In experiments on S (R-3), the volume is 24.10 Å³/atom (diffraction). At the PET-MAD-S 1.6+D3(BJ) (machine-learned potential) level, cyclohexasulfur (S) (remark: doubtful: it relaxed to a cell whose proportions differ from the given one's by over 8%) shows a volume per atom of 23.7 Å³ per atom.
At the DFT-PBEsol level, orthorhombic ordered PbSe0.5S1.5 (space group Pma2, No. 28) shows a volume per atom of 23.7 Å³ per atom.
According to PBEsol+DMFT, trigonal CsScMnI6 (space group P312, No. 149) has a largest paramagnetic-state d-shell local moment at long times of 4.872 μB and a largest instantaneous d-shell moment m_inst of 4.885 μB.
Experiment gives unstrained AgAlO2 (Pna21) a band gap of 2.83 eV. According to DFT-HSE06, orthorhombic AgAlO2 (uniaxially strained by +0.5% along [010]) has a calculated band gap of 2.39 eV.
Experimentally, Ga0.5In0.5As (alloy, F-43m) has a band gap of 0.81 eV. At the GW (G0W0 from r²SCAN) level, orthorhombic ordered Ga0.5In0.5As (space group Pmc21, No. 26) shows a calculated band gap of 0.70 eV.
At the PET-OMat-S (machine-learned potential) level, tetragonal PdNi2In (space group P4/mmm, No. 123) shows a volume per atom of 14.2 Å³ per atom.
At the DFT-r2SCAN level, rhombohedral MoTi2NbN4 (space group R3m, No. 160) shows a volume per atom of 10.0 Å³ per atom.
According to DSH, orthorhombic Mg2TaN3 (space group Cmce, No. 64) has a calculated band gap of 2.76 eV.